## TiSiO$_4$ (P2)
r2SCAN+rVV10 results
volume: 14.6 Å³ per atom

## SbAs7 (Pm), neutral As vacancy (site 4 of 7), 64-atom cell
r2SCAN+D3(BJ) results
remark: doubtful
density of states within about 0.4 eV of the Fermi level: 0.163 states/eV per atom

## (100) NiPtGe surface (Pmmn), 4.2 Å film
r²SCAN results
remark: doubtful
density of states within about 0.2 eV of the Fermi level: 0.551 states/eV per atom

## α-GeSe (Pnma)
GGA-PBEsol results
remark: doubtful: it includes the strain energy of another functional's geometry
formation energy: -0.23 eV per atom
experiment: formation enthalpy -50.3 kJ/mol (298.15 K)

## zinc-blende InSb (F-43m), Hf substituting for In, 1 in 16
r²SCAN results
net spin moment of the cell: 0.928 μB
largest spin moment on one atom: 0.436 μB

## ScSbSeTe$_2$, neutral selenium-on-antimony antisite (SeSb) in a sheet, 35-atom cell
GGA-PBEsol results
remark: doubtful
work function: 5.14 eV

## Co$_4$Fe (I4/mmm), neutral cobalt vacancy (VCo) (next to 8 Co and 4 Fe), 25-atom cell
GGA-PBE results
mean outward shift of the defect site's first shell of neighbours: -0.025 Å
largest shift of a host atom: 0.031 Å

## CuSnO$_2$ (P4mm), two-dimensional structure, 1 layer
DFT-LDA results
remark: doubtful
work function: 5.17 eV

## AlY$_3$O$_6$ (Cmc2$_1$)
HSE06@PBE results
calculated band gap: 6.15 eV

## quartz (SiO$_2$) (P3$_1$21), (0001) face, 9.2 Å film
HSE06@PBE results
electron affinity: 4.27 eV
experiment: SiO2 (amorphous): electron affinity 0.9 eV (300 K, approximate)

## ordered Sb$_2$Se$_{0.5}$Te$_{2.5}$ (Cm)
MACE-MPA-0 (machine-learned potential) results
bulk modulus: 19 GPa

## orthorhombic GeS (Pnma), sheet, 3 layers
rev-vdW-DF2 results
electron affinity: 3.76 eV
experiment: GeS (Pnma): electron affinity 4.11 eV (photoemission ionisation energy minus band gap)

## B2 LuIr (Pm-3m)
LAK results
remark: doubtful
density of states within about 0.4 eV of the Fermi level: 0.261 states/eV per atom

## VMoS$_4$ (Pmma), two-dimensional structure, 2 layers
PBE+D3(BJ) results
work function: 5.97 eV

## NaLiTa2O6 (R3), neutral Li vacancy, 40-atom cell
r²SCAN results
net spin moment of the cell: 0.991 μB
largest spin moment on one atom: 0.079 μB

## (110) ordered Ge$_{0.5}$Si$_{0.5}$O$_2$ surface (C222$_1$), 10.2 Å film
HSE06@PBE results
electron affinity: 3.90 eV

## Ag (R-3m), (10-11) surface, 4.9 Å film
r²SCAN results
mean distance to the nearest neighbour: 2.824 Å
distance between the film's outermost nuclei: 3.145 Å
shortest distance between two atoms: 2.822 Å

## V6OsGe (Pm-3), Ga substituting for Ge, 1 in 4
GGA-PBE results
substitution energy: 0.39 eV

## strontiofluorite (SrF$_2$), (110) face, 8.2 Å film
r²SCAN results
electron affinity: 0.55 eV

## (100) Ir$_2$B$_3$ surface (C2/m), 10.5 Å film
optB88-vdW results
density of states within about 0.2 eV of the Fermi level: 0.266 states/eV per atom

## vacancy-ordered double perovskite PtRb$_2$I$_6$
HSE06@PBE results
calculated band gap: 0.99 eV
experiment: optical gap 1.33 eV (powder)

## ordered GaSe$_{0.625}$S$_{0.375}$ (Cm), two-dimensional structure, 1 layer
revPBE+D3 results
remark: doubtful: it includes the strain energy of another functional's geometry
formation energy: -0.62 eV per atom

## (10$\bar{1}$0) PbCa$_2$F$_6$ surface (P$\bar{3}$m1), 10.4 Å film
RPBE results
ionization potential: 6.40 eV

## (311) SrB$_6$ surface (Pm$\bar{3}$m), 5.0 Å film
r²SCAN results
electron affinity: 3.24 eV

## WGeSi (I4mm)
PET-MAD-S 1.6 (machine-learned potential) results
elastic constant C44: 152.2 GPa

## CdCl$_2$ (R$\bar{3}$m), two-dimensional structure, 2 layers
PET-OMat-S+D3(BJ) (machine-learned potential) results
cleavage energy: 0.20 J/m²

## (11$\bar{2}$0) ordered Ba$_{0.5}$Ca$_{0.5}$F$_2$ surface (R$\bar{3}$m), 6.3 Å film
HSE06@PBE results
electron affinity: 0.81 eV

## Pb2SnSe3 (P2/m), neutral Se vacancy (site 2 of 4), 24-atom cell, from the pure elements
GGA-PBEsol results
remark: doubtful
formation energy: 2.09 eV

## CdSbSe$_3$ (C2/m), two-dimensional structure, 1 layer
PBE+D3(BJ) results
mean distance to the nearest neighbour: 2.581 Å
height between the outermost atoms: 3.791 Å
lattice constant a: 6.756 Å

## TaSSe (P3m1), neutral tantalum vacancy (VTa) (site 4 of 4), 36-atom cell, from the pure elements
PBE+D3(BJ) results
formation energy: 4.07 eV

## ordered Sn$_{0.5}$Ge$_{0.5}$ (Imm2)
GGA-PBE results
lattice constant a: 4.385 Å
lattice constant b: 14.35 Å
lattice constant c: 7.593 Å
density: 5.319 g/cm³
mean distance to the nearest neighbour: 2.604 Å
shortest distance between two atoms other than H: 2.524 Å

## (10$\bar{1}$0) PdCo surface (R$\bar{3}$m), 6.2 Å film
r2SCAN+rVV10 results
density of states within about 0.2 eV of the Fermi level: 0.877 states/eV per atom
spin polarisation near the Fermi level: -68.41 %
largest spin moment on one atom: 2.153 μB